Calculated properties

KNbO<sub>3</sub> (potassium niobate) [Pm-3m], -1.6% strain applied along the [111] axis; DFT (PBE); E(ε) − E(0): 2.602 meV per atom; applied uniaxial stress (σ > 0 for tension): -3.897 GPa
Ti<sub>2</sub>SiGeO<sub>8</sub> [Imm2], ε<sub>biax</sub> = -2% in the (001) plane; DFT (r2SCAN); E(ε) − E(0): 10.67 meV per atom; mean biaxial stress (tension positive): -8.847 GPa
HfSn<sub>2</sub>S<sub>4</sub>Se<sub>2</sub>, 2D slab; DFT (PBEsol); calculated minimum direct band gap: 1.140 eV
Ba<sub>3</sub>SrCo<sub>4</sub>O<sub>12</sub> [Pm], NM calculation; DFT (PBEsol); V/N: 12.5 Å^3/atom
NaHNb2O6 [R3]; DFT (PBE) (remark: doubtful); electron band mass: 1.10 m_0
YHF [F-43m], at 4 GPa; DFT-LDA (remark: doubtful; without LO-TO splitting); maximum zone-center phonon frequency (no LO-TO splitting): 1031 cm⁻¹
SiGe [R-3m]; GFN1-xTB (tight binding) (remark: without LO-TO splitting); maximum zone-center phonon frequency (no LO-TO splitting): 389 cm⁻¹; vs lab value: Si0.5Ge0.5 (diamond-type random alloy, Fd-3m): highest zone-centre phonon = 490 cm⁻¹ (film, 300 K, Raman scattering)
InPb2ReO6 [Fm-3m]; DFT (PBEsol); magnetization M: 0.20 μB/atom
AgSbS<sub>2</sub> (silver antimony sulfide) [R-3]; DFT (PBEsol); V/N: 21.7 Å^3/atom; vs lab value: AgSbS2 (C2/c): volume = 23.17 Å³/atom (diffraction)
MgCePd [P-62m]; DFT (PBEsol); DOS near E<sub>F</sub> (about ±0.2 eV): 2.736 states/eV per atom; near-E<sub>F</sub> spin polarization: 57.89 %; maximum local spin moment: 0.621 μ_B
Co<sub>2</sub>Cu<sub>3</sub> [R-3m]; DFT (PBE); enthalpy of formation: 0.12 eV per atom
SbVSe4, sheet; DFT (PBEsol); magnetization M: 0.04 μB/atom